Calculated properties

- hexagonal Gd2O3 [P-3m1], +1.12% shear strain between [1-100] and [0001]: HSE06 lowest optical phonon at the zone centre (negative if imaginary) 103.6 cm⁻¹
- ordered Sn0.5Si0.5PbO4 [Cmmm]: r2SCAN energy of formation -1.58 eV per atom
- O2Se [P42/mbc], -2% biaxial strain in the (001) plane: r²SCAN+D3(BJ) lattice constant a 8.162 Å, lattice constant c 5.083 Å, density 4.353 g/cm³, mean distance to the nearest neighbour 1.688 Å, shortest distance from Se to its first shell of neighbours 1.630 Å, longest distance from Se to its first shell of neighbours 1.804 Å [experiment: unstrained O2Se (selenolite, tetragonal, P42/mbc): density 4.161 g/cm³ (299 K, X-ray diffraction); unstrained O2Se (tetragonal, P42/mbc): a = 8.35 Å]
- CClO2Sn [C2/m]: PBEsol (remark: without LO-TO splitting) top optical phonon 1644 cm⁻¹
- C4NbTiW2 [Pmm2]: PBEsol density of states within about 0.2 eV of the Fermi level 0.380 states/eV per atom, shear modulus (Hill average) 212.2 GPa, Young's modulus (Hill average) 527.8 GPa, Poisson's ratio (Hill average) 0.244, longitudinal speed of sound in a polycrystal 7.478 km/s, transverse speed of sound in a polycrystal 4.353 km/s
- 3C-CSi [F-43m], +4.5% biaxial strain in the (111) plane: WC volume 11.3 Å³ per atom [experiment: unstrained CSi (F-43m): volume 10.35 Å³/atom (diffraction)]
- CuAu-ordered GaAlN2 [P-4m2], at 4 GPa: PBEsol hole mass (harmonic mean over directions) 0.535 m_e
- ordered Cu2Sn0.5Ge0.5S3 [Cm]: HSE12 mean electron mass 0.19 electron masses